Relaxed structures from a DFT study of Ba on Hf's site in HfZrO4 (Cmmm)

They can include metastable forms and reference structures, such as a clean host or a free molecule. Learned potentials proposed many of the starting structures, and made any amorphous part.

A periodic cell (BaHf11O48Zr12, charge -2), relaxed in r2SCAN with forces of up to 0.22 eV/Å left:
72
Lattice="6.855 -6.8707 0 -6.855 -6.8707 0 0 0 -9.7154" pbc="T T T"
Zr 0.001 -10.358 -8.08
O -3.431 -8.964 -8.092
O 3.439 -8.966 -8.092
O 0.006 -8.221 -8.065
Zr -3.35 -6.84 -8.095
Zr 3.375 -6.84 -8.094
O 0.003 -5.613 -8.106
O -3.372 -4.723 -8.096
O 3.389 -4.723 -8.097
Zr 0 -3.521 -8.056
O -0.005 -12.317 -7.836
O -0.003 -1.582 -7.619
Hf -3.43 -10.291 -6.47
Hf 3.438 -10.292 -6.47
O -1.361 -10.233 -6.455
O 1.369 -10.238 -6.459
Hf 0.007 -6.886 -6.46
O -4.738 -6.846 -6.497
O 4.749 -6.848 -6.488
Hf -6.85 -6.866 -6.435
O -2.055 -6.867 -6.426
O 2.068 -6.866 -6.434
O -1.366 -3.599 -6.434
O 1.374 -3.597 -6.44
O 0.008 -12.389 -4.858
Zr 0.006 -10.3 -4.858
O -3.499 -8.969 -4.857
O 3.502 -8.969 -4.858
O 0.011 -8.206 -4.857
Zr -3.454 -6.85 -4.858
Zr 3.454 -6.849 -4.858
O 0.011 -5.578 -4.858
O -3.499 -4.746 -4.857
O 3.504 -4.744 -4.858
Zr 0.007 -3.442 -4.857
O 0.009 -1.36 -4.858
O -1.36 -10.234 -3.26
O 1.369 -10.238 -3.257
Hf -6.851 -6.866 -3.28
O -2.056 -6.867 -3.288
Hf 0.007 -6.885 -3.255
O 2.068 -6.865 -3.281
O -1.366 -3.598 -3.28
O 1.374 -3.598 -3.275
Hf -3.43 -10.292 -3.245
Hf 3.438 -10.292 -3.245
O -4.738 -6.847 -3.219
O 4.749 -6.847 -3.227
O -0.002 -1.582 -2.096
O -0.001 -12.316 -1.879
Zr 0.002 -3.521 -1.658
Zr 0.003 -10.357 -1.635
O -3.431 -8.965 -1.623
O 3.439 -8.966 -1.623
O 0.007 -8.22 -1.65
Zr -3.351 -6.84 -1.62
Zr 3.374 -6.841 -1.621
O 0.002 -5.612 -1.609
O -3.373 -4.724 -1.62
O 3.388 -4.723 -1.618
Hf -3.426 -10.282 0.001
O -1.351 -10.313 0
O 1.358 -10.32 0.001
Hf 3.432 -10.283 0
Hf 0.01 -6.974 0
O -2.001 -6.908 0
O 2.021 -6.9 0.001
O -4.489 -6.734 0.001
O 4.513 -6.747 0
O -1.324 -3.362 0
O 1.33 -3.359 0.001
Ba 0.015 -0.341 -0.001

A periodic cell (BaHf11O48Zr12), relaxed in r2SCAN with forces of up to 0.25 eV/Å left:
72
Lattice="6.855 -6.8707 0 -6.855 -6.8707 0 0 0 -9.7154" pbc="T T T"
O -0.639 -12.379 -8.163
Zr 3.603 -6.903 -8.159
Zr -0.031 -10.28 -8.095
O 3.448 -9.03 -8.121
O -3.451 -8.936 -8.149
O -0.088 -8.188 -8.114
O -0.074 -5.601 -8.122
O -3.439 -4.844 -8.122
O 3.451 -4.76 -8.132
Zr -0.056 -3.455 -8.1
Zr -3.025 -6.889 -7.89
O -0.028 -1.465 -7.854
O 0.811 -12.273 -7.788
O -4.635 -7.004 -6.591
O 2.147 -6.903 -6.56
Hf 3.395 -10.309 -6.481
O -1.371 -10.247 -6.466
O 1.343 -10.105 -6.479
Hf 0.141 -6.872 -6.474
O 1.344 -3.547 -6.516
Hf 3.395 -3.453 -6.494
Hf -0.006 -0.006 -6.507
O 4.781 -6.95 -6.421
O -1.384 -3.543 -6.449
O -1.976 -6.887 -6.279
O 0.107 -12.392 -4.925
Zr 0.011 -10.278 -4.871
O -3.517 -9.012 -4.864
O 0.101 -8.177 -4.868
Zr -3.623 -6.909 -4.857
Zr 3.402 -6.902 -4.884
O 0.14 -5.56 -4.895
O -3.571 -4.8 -4.898
O 3.43 -4.777 -4.891
Zr 0.011 -3.437 -4.881
O 0.133 -1.327 -4.927
O 3.445 -9.024 -4.849
O -1.989 -6.867 -3.462
O -1.392 -10.228 -3.302
Hf 0.13 -6.864 -3.284
O 4.781 -6.861 -3.326
Hf 6.827 -6.849 -3.31
O -1.393 -3.6 -3.322
O 1.339 -3.566 -3.253
Hf -3.467 -3.486 -3.263
Hf 3.394 -3.478 -3.269
O 1.334 -10.24 -3.245
O 2.133 -6.898 -3.216
O -4.688 -6.885 -3.104
O -0.072 -1.491 -2.008
O -0.035 -12.322 -1.885
Zr -3.011 -6.901 -1.829
Zr -0.063 -10.334 -1.654
O 3.448 -9.051 -1.653
O -0.096 -8.169 -1.663
Zr -0.065 -3.459 -1.669
O -3.478 -8.929 -1.619
Zr 3.566 -6.91 -1.613
O -0.08 -5.595 -1.633
O -3.471 -4.869 -1.588
O 3.457 -4.761 -1.622
Ba -6.069 -7.04 -0.1
O 4.776 -7 -0.053
O 1.311 -10.327 -0.032
Hf 3.404 -10.327 -0.014
O -1.381 -10.217 -0.03
O -2.11 -6.895 -0.008
Hf 0.089 -6.902 -0.029
O 2.111 -6.896 -0.02
O -1.379 -3.473 -0.024
Hf 3.418 -3.446 -0.021
O 1.304 -3.337 -0.032

A periodic cell (BaHf11O48Zr12, charge +2), relaxed in r2SCAN with forces of up to 0.41 eV/Å left:
72
Lattice="6.855 -6.8707 0 -6.855 -6.8707 0 0 0 -9.7154" pbc="T T T"
O -1.411 -10.377 -9.682
O -2.155 -6.811 -9.671
O -4.856 -5.549 -8.636
Zr 3.55 -6.874 -8.153
Zr -0.064 -10.127 -8.114
O -3.472 -8.997 -8.126
O 3.455 -9.014 -8.101
O -0.193 -8.139 -8.093
O -0.022 -5.604 -8.12
O -3.646 -4.84 -8.071
O 3.335 -4.772 -8.131
Zr -0.108 -3.512 -8.085
O 0.741 -12.269 -7.95
Zr -3.074 -7.058 -7.887
O -0.154 -1.513 -7.793
O -4.683 -7.028 -6.55
O -1.394 -10.409 -6.538
O 1.303 -10.124 -6.5
O 2.141 -6.936 -6.52
O 4.834 -6.747 -6.489
O -1.47 -3.64 -6.471
O 1.292 -3.561 -6.495
Hf 3.338 -3.506 -6.469
Hf 3.343 -10.157 -6.381
Hf 0.127 -6.833 -6.44
Hf 0.045 -0.128 -6.415
O -2.009 -6.846 -6.298
O 0.134 -12.423 -4.921
Zr -0.053 -10.323 -4.877
O -3.505 -8.987 -4.895
O 0.03 -8.217 -4.898
Zr 3.433 -6.815 -4.869
O -3.631 -4.751 -4.9
Zr -0.052 -3.501 -4.866
O 0.073 -1.369 -4.894
O 3.464 -8.958 -4.81
Zr -3.596 -6.86 -4.84
O 0.118 -5.591 -4.848
O 3.376 -4.74 -4.844
O -2.014 -6.855 -3.418
Hf -0.018 -13.698 -3.279
Hf 3.339 -10.366 -3.251
O -1.424 -10.261 -3.287
Hf 0.12 -6.964 -3.271
O 4.787 -6.768 -3.319
O -1.455 -3.671 -3.33
O 1.294 -3.551 -3.256
Hf 3.343 -3.38 -3.258
O 1.282 -10.231 -3.249
O 2.131 -6.9 -3.227
O -4.693 -6.887 -3.095
O -0.197 -1.561 -2.108
O 0.011 -12.36 -1.812
Zr -3.051 -6.845 -1.786
O 3.454 -8.976 -1.691
Zr -0.133 -3.523 -1.694
Zr -0.095 -10.377 -1.641
O -3.489 -8.897 -1.562
O -0.165 -8.197 -1.625
Zr 3.569 -6.825 -1.626
O -0.099 -5.629 -1.649
O -3.516 -4.792 -1.568
O 3.393 -4.726 -1.643
Hf 3.359 -10.148 -0.103
Ba -6.244 -7.351 -0.141
O 1.284 -10.145 -0.021
Hf 0.079 -6.88 -0.043
O 2.094 -6.915 -0.039
O 4.774 -6.883 -0.015
O -1.443 -3.498 -0.004
Hf 3.355 -3.49 -0.025
O 1.239 -3.316 -0.041

A periodic cell (BaHf11O48Zr12, charge -1, atomic moments summing to 0.4 μB), relaxed in r2SCAN with forces of up to 0.35 eV/Å left:
72
Lattice="6.855 -6.8707 0 -6.855 -6.8707 0 0 0 -9.7154" pbc="T T T"
O -2.008 -6.903 -9.699
O -0.668 -12.361 -8.103
Zr -0.011 -10.278 -8.096
O -3.426 -8.968 -8.123
O 3.447 -9.022 -8.122
O -0.018 -8.202 -8.117
Zr 3.581 -6.897 -8.148
O -0.013 -5.595 -8.129
O -3.417 -4.801 -8.105
O 3.454 -4.762 -8.135
Zr -0.041 -3.469 -8.099
Zr -3.153 -6.881 -7.983
O 0.813 -12.287 -7.809
O -0.064 -1.491 -7.811
Hf 3.416 -10.305 -6.48
O -1.354 -10.23 -6.466
O 1.357 -10.121 -6.474
O -4.67 -7.013 -6.538
Hf 0.098 -6.87 -6.484
O 2.124 -6.898 -6.548
O 1.359 -3.547 -6.512
Hf 3.416 -3.449 -6.493
Hf 0 -0.004 -6.498
O -2.004 -6.882 -6.358
O 4.766 -6.95 -6.42
O -1.37 -3.561 -6.449
O 0.073 -12.385 -4.933
Zr 0.022 -10.276 -4.872
O -3.503 -9.016 -4.862
O 3.46 -9.017 -4.85
O 0.081 -8.179 -4.872
Zr 3.39 -6.896 -4.885
O 0.119 -5.562 -4.896
O -3.556 -4.792 -4.899
O 3.448 -4.777 -4.891
Zr 0.023 -3.437 -4.883
O 0.094 -1.336 -4.93
Zr -3.555 -6.904 -4.84
O -2.012 -6.874 -3.399
Hf -0.009 -13.72 -3.328
O -1.376 -10.221 -3.305
Hf 0.089 -6.866 -3.28
O 4.771 -6.854 -3.328
O -1.379 -3.613 -3.332
O 1.354 -3.569 -3.258
Hf -3.448 -3.485 -3.263
Hf 3.413 -3.474 -3.264
O 1.348 -10.247 -3.25
O 2.112 -6.892 -3.225
O -4.72 -6.881 -3.13
O -0.11 -1.522 -2.065
O -0.069 -12.308 -1.913
Zr -0.053 -10.331 -1.655
O 3.447 -9.038 -1.655
O -0.035 -8.181 -1.662
Zr -3.082 -6.892 -1.7
Zr -0.058 -3.473 -1.676
O -3.434 -8.965 -1.644
Zr 3.551 -6.904 -1.629
O -0.038 -5.593 -1.629
O -3.412 -4.82 -1.615
O 3.457 -4.763 -1.617
Ba -6.285 -7.075 -0.106
O 4.735 -6.993 -0.051
Hf -3.43 -10.3 -0.021
O 1.327 -10.341 -0.038
O -1.366 -10.219 -0.025
Hf 0.116 -6.911 -0.029
O 2.125 -6.892 -0.02
Hf -3.444 -3.457 -0.019
O -1.364 -3.461 -0.024
O 1.314 -3.312 -0.037

A periodic cell (BaHf11O48Zr12, charge +1, atomic moments summing to 0.9 μB), relaxed in r2SCAN with forces of up to 0.18 eV/Å left:
72
Lattice="6.855 -6.8707 0 -6.855 -6.8707 0 0 0 -9.7154" pbc="T T T"
O -3.458 -8.923 -8.162
O -0.725 -12.318 -8.058
Zr -0.052 -10.121 -8.142
O 3.452 -9.041 -8.124
O -0.098 -8.124 -8.116
Zr 3.596 -6.914 -8.148
O -0.054 -5.576 -8.127
O -3.486 -4.869 -8.143
O 3.441 -4.759 -8.13
Zr -0.071 -3.455 -8.11
Zr -2.984 -6.89 -7.904
O -0.032 -1.443 -7.919
O 0.633 -12.257 -7.822
O -4.646 -6.985 -6.615
O -1.372 -10.252 -6.501
Hf 3.39 -10.33 -6.488
O 1.325 -10.182 -6.529
O 2.156 -6.884 -6.549
Hf 0.16 -6.82 -6.46
O -1.388 -3.549 -6.455
O 1.331 -3.537 -6.52
Hf 3.38 -3.455 -6.5
O 4.799 -6.983 -6.408
Hf 0.001 -0.138 -6.438
O -1.96 -6.866 -6.275
O 0.117 -12.427 -4.935
Zr 0.001 -10.311 -4.892
O -3.513 -9.006 -4.878
O 3.423 -9.03 -4.867
O 0.134 -8.2 -4.908
Zr -3.624 -6.904 -4.863
Zr 3.413 -6.898 -4.871
O 0.161 -5.572 -4.861
O -3.563 -4.8 -4.895
O 3.429 -4.769 -4.891
Zr 0.007 -3.486 -4.87
O 0.143 -1.363 -4.88
O -1.955 -6.892 -3.491
Hf 0.002 -13.695 -3.265
O -1.38 -10.251 -3.307
O 1.323 -10.251 -3.258
Hf 3.379 -10.348 -3.269
Hf 0.164 -6.934 -3.282
O 4.809 -6.854 -3.321
O -1.397 -3.58 -3.323
Hf 3.389 -3.46 -3.27
O 2.161 -6.908 -3.2
O 1.335 -3.55 -3.248
O -4.67 -6.89 -3.101
O -0.065 -1.468 -1.954
O 0.024 -12.359 -1.796
Zr -2.955 -6.891 -1.849
Zr -0.055 -10.359 -1.66
O -0.071 -5.595 -1.669
Zr -0.082 -3.456 -1.675
O 3.464 -9.045 -1.649
O -3.489 -8.908 -1.606
O -0.075 -8.177 -1.642
Zr 3.615 -6.904 -1.603
O -3.474 -4.874 -1.6
O 3.465 -4.754 -1.634
Ba -5.89 -7.166 -0.108
Hf 0.117 -6.842 -0.059
O 1.306 -10.309 -0.024
O -1.384 -10.212 -0.041
O -2.082 -6.879 -0.016
O 2.133 -6.897 -0.02
O 4.803 -6.931 -0.017
Hf -3.456 -3.469 -0.027
O -1.386 -3.5 -0.026
Hf 3.411 -3.458 -0.026
O 1.299 -3.321 -0.038

A periodic cell (BaHf11O48Zr12), relaxed in r2SCAN with forces of up to 0.33 eV/Å left:
72
Lattice="6.855 -6.8707 0 -6.855 -6.8707 0 0 0 -9.7154" pbc="T T T"
O -3.466 -8.916 -8.163
Zr 3.662 -6.897 -8.152
Zr -0.043 -10.275 -8.093
O 3.456 -9.031 -8.112
O -0.089 -8.183 -8.106
O -0.079 -5.601 -8.131
O -3.459 -4.847 -8.138
O 3.457 -4.749 -8.119
Zr -0.074 -3.46 -8.098
O 0.74 -12.321 -7.98
O -0.765 -12.31 -7.925
Zr -2.993 -6.876 -7.895
O -0.048 -1.458 -7.867
O -4.633 -6.977 -6.61
O 2.16 -6.887 -6.573
Hf 3.386 -10.313 -6.479
O 1.325 -10.177 -6.495
Hf -6.832 -6.863 -6.519
Hf 0.156 -6.857 -6.477
O 1.333 -3.536 -6.523
Hf 3.389 -3.432 -6.491
O -1.394 -10.149 -6.441
O 4.79 -7.003 -6.392
O -1.393 -3.551 -6.447
O -1.967 -6.881 -6.27
O 0.114 -12.387 -4.929
Zr -0.012 -10.27 -4.872
O -3.542 -9.004 -4.853
O 3.414 -9.026 -4.854
O 0.138 -8.176 -4.877
Zr -3.623 -6.903 -4.862
Zr 3.399 -6.896 -4.891
O 0.151 -5.556 -4.891
O -3.57 -4.801 -4.896
O 3.431 -4.765 -4.896
Zr 0.011 -3.426 -4.882
O 0.149 -1.319 -4.925
O -1.978 -6.876 -3.478
Hf -0.029 -13.71 -3.305
Hf 3.377 -10.354 -3.268
O -1.394 -10.249 -3.288
Hf 0.141 -6.874 -3.286
O 4.785 -6.836 -3.326
O -1.403 -3.606 -3.334
Hf 3.384 -3.474 -3.262
O 1.325 -10.249 -3.244
O 2.142 -6.894 -3.209
O 1.332 -3.575 -3.248
O -4.677 -6.884 -3.101
O -0.093 -1.51 -2.033
O 0.018 -12.354 -1.836
Zr -2.986 -6.887 -1.837
O 3.452 -9.047 -1.663
O -0.091 -8.18 -1.667
Zr -0.092 -3.483 -1.677
Zr -0.049 -10.362 -1.644
O -3.483 -8.917 -1.608
Zr 3.577 -6.909 -1.606
O -0.088 -5.608 -1.633
O -3.469 -4.864 -1.588
O 3.446 -4.756 -1.618
Ba -5.955 -7.195 -0.135
O 4.798 -7.009 -0.063
O 1.312 -10.251 -0.03
Hf 3.389 -10.313 -0.017
O -1.382 -10.25 -0.027
O -2.096 -6.9 -0.013
Hf 0.113 -6.924 -0.03
O 2.131 -6.892 -0.008
O -1.388 -3.473 -0.025
Hf 3.415 -3.45 -0.018
O 1.29 -3.316 -0.038

A periodic cell (BaHf11O48Zr12, charge -2), relaxed in r2SCAN with forces of up to 0.23 eV/Å left:
72
Lattice="6.855 -6.8707 0 -6.855 -6.8707 0 0 0 -9.7154" pbc="T T T"
Zr 0 -10.288 -8.072
O -3.405 -8.995 -8.096
O 3.403 -8.996 -8.095
O 0.004 -8.176 -8.087
Zr -3.349 -6.876 -8.091
Zr 3.351 -6.875 -8.095
O 0.001 -5.569 -8.087
O -3.403 -4.753 -8.096
O 3.41 -4.754 -8.097
Zr 0 -3.455 -8.071
O -0.003 -12.235 -7.725
O 0.002 -1.508 -7.729
O -4.742 -6.873 -6.498
Hf 0.001 -6.872 -6.461
O 4.743 -6.875 -6.496
O 1.369 -3.556 -6.45
Hf -3.427 -3.44 -6.472
Hf 3.428 -3.439 -6.472
O -1.367 -10.189 -6.449
O 1.369 -10.193 -6.449
O -2.057 -6.874 -6.426
O 2.061 -6.874 -6.428
O -1.366 -3.555 -6.449
Hf -0.001 -0.002 -6.434
O 0.001 -12.386 -4.86
Zr 0.002 -10.297 -4.861
O -3.501 -8.986 -4.86
O 3.502 -8.986 -4.86
O 0.003 -8.187 -4.86
Zr -3.459 -6.874 -4.861
Zr 3.459 -6.875 -4.86
O 0.003 -5.558 -4.86
O -3.501 -4.763 -4.86
O 3.502 -4.762 -4.861
Zr 0.002 -3.448 -4.86
O 0.003 -1.36 -4.86
O -1.366 -10.191 -3.271
O 1.369 -10.191 -3.271
O -2.057 -6.875 -3.296
Hf 0.002 -6.873 -3.258
O 2.061 -6.874 -3.292
O -1.366 -3.554 -3.272
O 1.368 -3.554 -3.269
Hf 0.003 -0.002 -3.286
O -4.741 -6.874 -3.222
O 4.744 -6.873 -3.225
Hf -3.426 -3.439 -3.248
Hf 3.429 -3.438 -3.248
O 0 -12.236 -1.994
O -0.003 -1.507 -1.99
Zr 0.001 -10.288 -1.65
O -3.404 -8.995 -1.624
O 3.404 -8.996 -1.625
O 0.003 -8.176 -1.632
Zr -3.344 -6.874 -1.627
Zr 3.355 -6.874 -1.628
O -0.002 -5.569 -1.633
O -3.402 -4.754 -1.625
O 3.41 -4.753 -1.624
Zr 0 -3.455 -1.647
O -1.341 -10.35 -0.003
O 1.343 -10.354 -0.002
Ba -6.851 -6.867 -0.001
O -4.472 -6.872 -0.003
O -2.002 -6.878 -0.002
Hf 0.003 -6.872 -0.002
O 2.006 -6.867 -0.004
O 4.48 -6.886 -0.003
Hf -3.427 -3.438 -0.002
O -1.342 -3.396 -0.001
O 1.343 -3.397 -0.003
Hf 3.428 -3.438 -0.002

A periodic cell (BaHf23O96Zr24, charge -2), relaxed in r2SCAN:
144
Lattice="-13.71 0 0 -6.855 -6.8707 9.7154 -6.855 6.8707 9.7154" pbc="T T T"
Zr -10.225 0.006 1.625
Zr -3.475 0.005 1.624
O -15.817 -0.003 3.255
Hf -13.708 -0.01 3.343
O -11.6 -0.002 3.251
O -8.913 -0.01 3.288
Hf -6.853 -0.011 3.254
O -4.793 -0.008 3.285
O -17.099 -2.124 4.842
O -10.32 -2.125 4.843
O -6.852 -1.347 4.849
Zr -17.124 -0.007 4.857
Zr -10.295 -0.008 4.857
O -6.853 1.289 4.856
O -17.098 2.101 4.851
O -10.32 2.1 4.851
Zr -13.708 3.422 4.863
Zr -6.853 3.412 4.854
O -13.706 -1.365 4.985
O -13.708 1.322 4.969
O -8.213 -3.391 6.443
O -5.495 -3.393 6.444
O -8.223 3.257 6.432
O -5.485 3.257 6.433
O -15.056 -3.471 6.484
O -12.361 -3.475 6.486
Hf -17.14 -3.433 6.471
Hf -10.278 -3.434 6.471
O -15.795 -0.011 6.505
Hf -13.709 -0.019 6.529
O -11.623 -0.01 6.505
O -8.936 -0.023 6.482
Hf -6.854 -0.041 6.478
O -4.772 -0.022 6.483
Hf -17.145 3.41 6.477
O -15.06 3.43 6.493
O -12.357 3.429 6.493
Hf -10.272 3.409 6.477
O -6.856 5.285 7.573
O -6.856 -5.484 7.79
O -13.711 -5.57 8.094
O -17.094 -4.752 8.069
O -10.316 -4.754 8.07
Zr -13.71 -3.471 8.095
Zr -6.854 -3.524 8.081
O -17.14 -2.125 8.111
O -10.279 -2.125 8.11
O -13.708 -1.355 8.126
O -6.853 -1.368 8.082
Zr -17.146 -0.014 8.099
Zr -10.271 -0.015 8.099
O -6.854 1.247 8.113
O -13.709 1.32 8.132
O -17.147 2.104 8.123
O -10.27 2.103 8.123
Zr -6.854 3.347 8.056
Zr -13.708 3.434 8.096
O -10.264 4.749 8.08
O -17.156 4.75 8.081
O -13.705 5.528 8.081
O -9.192 -6.751 9.716
O -18.216 -6.731 9.716
O -19.218 -3.51 9.716
Hf -17.143 -3.471 9.716
O -15.057 -3.469 9.715
O -12.361 -3.473 9.716
Hf -10.275 -3.47 9.716
O -8.199 -3.506 9.715
Hf -20.564 -0.104 9.716
O -18.487 -0.033 9.716
O -15.794 -0.016 9.716
Hf -13.709 -0.02 9.716
O -11.624 -0.015 9.716
O -8.931 -0.034 9.716
O -19.24 3.52 9.716
Hf -17.143 3.453 9.716
O -15.063 3.454 9.715
O -12.354 3.451 9.716
Hf -10.274 3.453 9.716
O -8.179 3.517 9.715
Ba -20.556 6.506 9.716
O -15.722 6.808 9.716
Hf -13.706 6.84 9.716
O -11.689 6.821 9.716
O -13.711 -5.57 11.337
Zr -13.71 -3.471 11.336
O -17.14 -2.125 11.321
O -10.279 -2.125 11.321
O -20.563 -1.368 11.349
O -13.708 -1.355 11.305
Zr -17.146 -0.014 11.332
Zr -10.271 -0.015 11.332
O -20.564 1.247 11.319
O -13.709 1.32 11.299
O -17.147 2.104 11.308
O -10.269 2.103 11.308
Zr -13.708 3.434 11.336
O -17.093 -4.752 11.362
O -10.316 -4.754 11.361
Zr -20.565 -3.524 11.35
Zr -20.565 3.347 11.375
O -10.265 4.749 11.351
O -17.155 4.75 11.35
O -13.705 5.528 11.351
O -20.567 -5.483 11.642
O -20.567 5.286 11.858
O -15.056 -3.471 12.947
O -12.361 -3.474 12.945
O -22.645 -0.023 12.95
O -18.482 -0.022 12.948
O -15.794 -0.011 12.927
Hf -13.709 -0.019 12.903
O -11.623 -0.01 12.926
O -15.06 3.431 12.938
O -12.357 3.428 12.939
O -21.923 -3.391 12.988
O -19.205 -3.393 12.987
Hf -17.14 -3.433 12.96
Hf -10.278 -3.434 12.96
Hf -20.564 -0.041 12.953
O -21.933 3.257 12.999
O -19.195 3.259 12.998
Hf -17.145 3.41 12.954
Hf -10.273 3.409 12.954
O -13.707 -1.365 14.446
O -13.709 1.322 14.462
O -17.099 -2.124 14.589
O -10.32 -2.124 14.589
O -20.562 -1.347 14.582
Zr -17.124 -0.008 14.574
Zr -10.295 -0.007 14.574
O -20.562 1.289 14.575
O -17.098 2.101 14.579
O -10.319 2.101 14.58
Zr -20.563 3.412 14.577
Zr -13.708 3.422 14.568
O -22.623 -0.01 16.143
O -18.502 -0.008 16.146
Hf -13.708 -0.01 16.088
Hf -20.562 -0.011 16.177
O -15.816 -0.003 16.177
O -11.6 -0.002 16.18
Zr -23.935 0.007 17.806
Zr -17.185 0.005 17.807

A periodic cell (BaHf23O96Zr24), relaxed in r2SCAN with forces of up to 0.11 eV/Å left:
144
Lattice="-13.71 0 0 -6.855 -6.8707 9.7154 -6.855 6.8707 9.7154" pbc="T T T"
O -9.002 0.004 0.007
O -4.757 0.001 0.006
Zr -3.244 -0.018 1.589
Zr -9.902 0.004 1.87
O -11.473 -0.116 3.232
O -4.711 -0.002 3.204
O -15.784 -0.063 3.344
Hf -13.712 0.004 3.303
Hf -6.709 0.008 3.266
O -8.812 0.007 3.458
Zr -6.858 -3.421 4.847
O -10.373 2.105 4.842
Zr -13.713 -3.428 4.866
O -10.326 -2.121 4.882
O -3.444 -2.131 4.877
O -13.657 -1.309 4.92
O -6.782 -1.316 4.853
Zr -3.454 -0.013 4.872
O -6.772 1.316 4.852
O -13.672 1.354 4.925
O -17.132 2.111 4.869
Zr -10.377 -0.01 4.957
O -8.227 -3.372 6.426
O -8.231 3.312 6.411
O -15.084 -3.459 6.479
O -12.379 -3.475 6.504
Hf -10.29 -3.453 6.482
Hf -17.18 -3.444 6.471
O -5.518 -3.384 6.456
O -15.802 0.002 6.492
Hf -13.742 0.023 6.505
O -8.939 -0.001 6.496
Hf -6.861 -0.003 6.483
O -4.773 -0.006 6.507
Hf -17.177 3.431 6.465
Hf -10.291 3.415 6.478
O -5.514 3.36 6.455
O -15.087 3.477 6.488
O -12.378 3.476 6.513
O -11.652 0.008 6.556
O -6.909 5.404 7.718
O -6.871 -5.46 7.818
O -13.793 -5.557 8.094
O -17.178 -4.837 8.122
O -10.243 -4.765 8.1
Zr -6.899 -3.466 8.082
Zr -13.735 -3.428 8.097
O -17.148 -2.143 8.113
O -10.309 -2.12 8.097
O -13.735 -1.325 8.105
O -6.847 -1.317 8.086
Zr -17.145 -0.006 8.101
Zr -10.265 -0.008 8.127
O -13.733 1.345 8.116
O -6.852 1.304 8.102
O -17.162 2.137 8.112
O -10.299 2.108 8.115
Zr -6.91 3.428 8.064
Zr -13.744 3.452 8.098
O -10.268 4.744 8.066
O -17.183 4.839 8.112
O -13.8 5.581 8.086
Hf -13.631 -6.866 9.718
O -19.242 -3.527 9.71
Hf -17.156 -3.46 9.722
O -15.081 -3.462 9.712
O -12.381 -3.477 9.712
Hf -10.282 -3.447 9.716
O -8.215 -3.357 9.708
O -18.486 -0.008 9.713
O -15.802 0.006 9.715
Hf -13.715 0.005 9.706
O -11.633 -0.006 9.719
O -8.927 -0.008 9.717
Hf -6.845 -0.016 9.7
O -8.222 3.442 9.714
Hf -17.166 3.459 9.714
O -15.095 3.47 9.712
O -12.389 3.499 9.714
Hf -10.302 3.46 9.713
O -19.264 3.605 9.707
Ba -19.84 6.723 9.654
O -8.94 6.759 9.686
O -13.787 -5.563 11.339
O -21.192 -5.514 11.324
O -17.145 -4.819 11.346
O -10.24 -4.771 11.335
Zr -13.732 -3.438 11.33
O -17.148 -2.129 11.311
O -10.297 -2.12 11.337
O -20.579 -1.325 11.332
O -13.732 -1.334 11.297
Zr -17.154 0.006 11.325
Zr -10.26 -0.001 11.314
O -20.564 1.307 11.323
O -13.735 1.341 11.296
O -17.174 2.143 11.317
O -10.299 2.112 11.319
Zr -13.744 3.447 11.333
O -17.165 4.832 11.305
O -13.791 5.573 11.338
Zr -20.575 -3.408 11.354
Zr -20.613 3.44 11.356
O -10.268 4.749 11.353
O -19.76 -5.409 11.729
O -20.584 5.438 11.651
O -12.365 -3.488 12.914
Hf -10.282 -3.452 12.947
O -15.075 -3.45 12.947
Hf -20.58 0.01 12.946
O -18.491 -0.008 12.93
O -15.808 0.002 12.93
Hf -13.747 0.002 12.899
O -11.653 0.004 12.872
O -15.089 3.47 12.944
O -12.381 3.472 12.917
O -21.913 -3.391 12.994
Hf -17.165 -3.41 12.972
O -19.215 -3.239 13.007
O -22.663 0.002 12.957
O -21.943 3.352 13.004
O -19.229 3.378 12.972
Hf -10.299 3.425 12.952
Hf -17.18 3.453 12.965
O -13.659 -1.336 14.462
Zr -10.405 -0.007 14.489
O -13.667 1.342 14.463
Zr -20.557 -3.398 14.59
Zr -13.703 -3.439 14.558
O -17.107 -2.113 14.583
O -10.345 -2.113 14.562
O -20.532 -1.295 14.584
Zr -17.156 0.002 14.556
O -20.503 1.331 14.564
O -17.147 2.116 14.551
O -10.356 2.1 14.572
O -22.547 0.018 15.975
O -15.779 0.025 16.112
Hf -13.713 0.018 16.104
Hf -20.437 0.023 16.161
O -18.439 0 16.204
O -11.53 -0.002 16.258
Zr -23.601 0.002 17.586
Zr -16.995 -0.012 17.833
